With r2SCAN+U, we obtain for WSnNiO₆ (P312, #149) a volume of 11.4 Å³/atom.

Calculations on FeRbO₂ (P6₃/mmc, #194) with r²SCAN yield a volume of 19.3 Å³/atom. In the lab, FeRbO2 (Pbca) shows a volume of 16.86 Å³/atom (298 K, diffraction).

With r²SCAN, we obtain for Cs₂CeP₂O₈ (P-3, #147) a volume of 20.3 Å³/atom.

Calculations on Cs2Li2Pb5 (Amm2) with r²SCAN yield a volume of 40.6 Å³/atom.

Calculations on Fe₂Mg (Fd-3m, #227) with PBE yield a volume of 13.6 Å³/atom.

Calculations on NbTiF₈ (Cmmm, #65) with r²SCAN yield a volume of 12.8 Å³/atom.

With r²SCAN, we obtain for AuLi₃Na₂S₃ (Aem2, #39) a volume of 19.1 Å³/atom.

Calculations on BaF₂ (P4/nmm, #129) with PBE0 yield a volume of 18.4 Å³/atom. As measured, BaF2 (Fm-3m) has a volume of 19.86 Å³/atom (diffraction).

Calculations on KBr·2H₂O (I-42d, #122) with r²SCAN yield a volume of 14.6 Å³/atom.

With PBE, we obtain for Al₈Rh₄Sc (I4/mmm, #139) a volume of 15.5 Å³/atom.

Calculations on Rb2UO2Cl4 (C2/m) with PBE yield a volume of 29.9 Å³/atom.

With r2SCAN+rVV10, we obtain for ZrIn₂Br₆ (Fm-3m, #225) a volume of 31.5 Å³/atom.